Simulation summary

PBE run on orthorhombic ZrGe [Cmcm, No. 63] finished: volume per atom = 18.9 Å³ per atom
PBE run on BiInS2Te [Imm2] finished: longest S–X distance (X = first-shell neighbor) = 2.733 angstrom
LDA run on rhombohedral InGa3AlP5 [R3m, No. 160] finished: CBM effective mass = 0.13 m_e
MACE-MPA-0 (machine-learned potential) run on 24R-SiC, +1% biaxial strain parallel to (0001) finished: volume per atom = 10.7 Å³ per atom; vs observed: unstrained SiC (24-layer polytype, R3m): volume 10.37 Å³/atom (diffraction)
r²SCAN+rVV10 run on 1T-PtSe2 [P-3m1] (remark: doubtful: it relaxed to a cell whose proportions differ from the given one's by over 8%) finished: electronic density of states near the Fermi level (within about 0.2 eV) = 0.112 states/eV per atom
PBEsol run on tetragonal AgCuAl2S4 [I-4, No. 82] finished: Debye temperature (elastic) = 338.6 K
r²SCAN+rVV10 run on AlB5N6 [Amm2] finished: theoretical direct band gap = 3.396 eV
HSE06 run on WS2 [P63/mmc] finished: theoretical energy gap = 1.42 eV; vs observed: band gap 1.35 eV (layer-type)
LDA run on monoclinic MgZnW2O8 [P2, No. 3] finished: mh* (harmonic average over directions) = 2.333 m_e
r²SCAN+rVV10 run on orthorhombic Ni3Cu3Sb2 [Pmm2, No. 25] (remark: doubtful: it includes the strain energy of another functional's geometry) finished: formation enthalpy = -0.02 eV per atom
PET-OMAD-S (machine-learned potential) run on monoclinic Ge7Si [C2/m, No. 12], +1% biaxial strain parallel to (001) finished: strain energy = 2.044 meV per atom, avg. in-plane stress (+ = tension) = 1.432 GPa
PET-OMat-S (machine-learned potential) run on hexagonal TiAl [P-6m2, No. 187], +2% biaxial strain in (0001), no Poisson relaxation finished: strain energy = 8.615 meV per atom, avg. in-plane stress (+ = tension) = 3.799 GPa
LDA run on rhombohedral Mg2Zn3S3Se2 [R3m, No. 160] finished: CBM effective mass = 0.15 m_e
PBE run on Cd4Zn4S7Se [P3m1] finished: mh* (harmonic average over directions) = 0.424 m_e
LDA run on tetragonal Ba2TiO4 [I4/mmm, No. 139] finished: theoretical direct band gap = 1.896 eV
HSE06@PBE run on WSe2, sheet, +1% biaxial strain in its plane finished: E_vac − E_VBM = 5.28 eV
LDA run on Zr2S3Te [P3m1], +3% biaxial strain in the (0001) plane, other dimensions held finished: electronic density of states near the Fermi level (within about 0.2 eV) = 0.355 states/eV per atom
PBEsol run on Sn2GeCdO4, two-dimensional (2D) nanosheet finished: lowest q = 0 optical phonon frequency ν_opt (minus sign if imaginary) = -163.5 cm-1
r2SCAN run on TaTeSe, two-dimensional (2D) nanosheet, uniaxially strained in-plane by +0.8%, normal to a shortest lattice vector finished: in-plane lateral strain = -0.262 %
rev-vdW-DF2 run on monoclinic Mo3VSe4Te4 [Cm, No. 8], uniaxially strained by +1% along [100] finished: electronic density of states near the Fermi level (within about 0.4 eV) = 0.499 states/eV per atom, strain energy = 0.236 meV per atom, uniaxial stress σ (positive in tension) = 0.353 GPa
PET-OMat-S (machine-learned potential) run on cubic CaTiO3 [Pm-3m, No. 221], under 2.5 GPa finished: GH = 104.8 GPa, Hill-averaged Young's modulus = 264.4 GPa, C11 = 347.7 GPa, C12 = 103.6 GPa, C44 = 94.59 GPa, Poisson's ratio νH in the Hill approximation = 0.262; vs observed: CaTiO3 (perovskite, Pnma) at ambient pressure: shear modulus 104 GPa, Poisson's ratio 0.25
LDA run on monoclinic HfNbV2O8 [P2/m, No. 10], +3% biaxial strain parallel to (001) finished: net spin moment = 0.25 μB/atom
r²SCAN+rVV10 run on orthorhombic YScInN3 [Imm2, No. 44] finished: volume per atom = 12.9 Å³ per atom
r2SCAN run on cubic GeS [Fm-3m, No. 225] finished: theoretical energy gap = 0.16 eV; vs observed: GeS (Pnma): band gap 1.8 eV (300 K)